Computed values

| Formula | Space group | Case | Theory | Result | measured |
|---|---|---|---|---|---|
| Mg₂NiO₅B | #55 | j: 0.45, double counting: following, kelvin: 600 | PBEsol+DMFT at 600 K with J = 0.45 eV | minimum of the magnetic-ion character at the VBM and at the CBM (DMFT, 0 if gapless or if the gap is set by a wide band) 54 % | - |
| K2LaTa2O7 | I4/mmm | - | DFT (r2SCAN) | atomic volume 14.5 Å³ per atom | - |
| CsCl-type AuTm | - | - | DFT (r2SCAN) | atomic volume 21.9 Å³ per atom | volume = 21.80 Å³/atom (diffraction) |
| CrNaCs₂Cl₆ | #225 | u: 7.0, double counting: following, kelvin: 600 | PBEsol+DMFT at 600 K with U = 7 eV | minimum of the magnetic-ion character at the VBM and at the CBM (DMFT, 0 if gapless or if the gap is set by a wide band) 68 % | - |